DFT results

compound  symmetry  system  expt.  theory  remark  result
CdZn₂Se₃  P3m1  -  -  DFT (PBE)  -  ρ 5.215 g/cm³; average distance from each atom to its closest neighbor 2.509 Å; cell parameter a 4.150 Å; unit-cell parameter c 10.25 Å; average distance from the Se site to its 4 nearest neighbors 2.551 Å
Ag₂SeBr₆  Fm-3m  -  -  DFT (PBEsol)  -  volume per atom 26.9 Å^3/atom
MgZn₄O₅  C2/m  -0.5% (001) biaxial strain  -  DFT (r2SCAN)  -  electron effective mass 0.25 m0
SnSi5C6  Pm  -  -  hybrid DFT (HSE06)  -  theoretical Eg^dir 1.980 eV
Sr₂Pt₅Cd₅  P-6m2  -  -  SevenNet-l3i5 (machine-learned potential)  -  volume per atom 22.0 Å^3/atom
Li2NiIn  F-43m  -  -  DFT (PBEsol)  -  cell parameter a 6.120 Å; ρ 5.430 g/cm³; average distance from each atom to its closest neighbor 2.650 Å; d_min(Ni–first shell) 2.650 Å; maximum first-shell Ni–neighbour separation r_max 2.650 Å
wurtzite CdSe  P63mc  -  bulk modulus 55 GPa  r2SCAN+D3(BJ)  -  B0 54 GPa
B₂AlP₂As  P3m1  +2.4% [0001] uniaxial strain  -  PBE+D3  without LO-TO splitting  highest optical phonon frequency at Γ 722 cm^-1
Ti₂CO₂  I-4m2  -2.4% (110) biaxial strain  -  PBE+D3(BJ)  -  cell parameter a 3.268 Å; unit-cell parameter c 11.43 Å; ρ 3.807 g/cm³; average distance from each atom to its closest neighbor 1.877 Å; d_min(Ti–first shell) 1.838 Å; maximum first-shell Ti–neighbour separation r_max 2.035 Å
In₂PSb  P3m1  -  -  PET-OMAD-S (machine-learned potential)  -  minimum optical phonon frequency ω_min at the Γ point (imaginary modes negative) 39.84 cm^-1
WN (tungsten mononitride)  P6₃/mmc  +3% (0001) biaxial strain  unstrained WN (hexagonal, P-6m2): density 15940 kg/m³  DFT (PBEsol)  -  cell parameter a 2.920 Å; unit-cell parameter c 11.31 Å; ρ 15.73 g/cm³; average distance from each atom to its closest neighbor 2.183 Å; d_min(W–first shell) 2.166 Å; maximum first-shell W–neighbour separation r_max 2.235 Å
TaNb3As2P2  Cm  -  -  PET-OMat-S (machine-learned potential)  -  volume per atom 16.9 Å^3/atom
hexagonal zinc telluride  P6₃mc  +1.6% (0001) biaxial strain  ZnTe (P63mc): band gap 2.3 eV (nanostructure, micro-photoluminescence of single nanowires at room temperature)  GLLB-SC  -  theoretical Eg^dir 1.675 eV
CsRbMnH₆  F-43m  -  -  DFT (PBE)  without LO-TO splitting  highest optical phonon frequency at Γ 1666 cm^-1
Zr₂SnPtS₈  C2/c  -  -  DFT (PBEsol)  doubtful: it includes the strain energy of another functional's geometry  configurational energy relative to the ordered C2/m structure containing 67% unlike pairs -7.121 meV atom⁻¹
SrAuBi  P63/mmc  -0.5% biaxial strain in the (10-10) plane  unstrained SrAuBi (P63/mmc): volume 28.80 Å³/atom (diffraction)  SevenNet-l3i5 (machine-learned potential)  -  volume per atom 30.9 Å^3/atom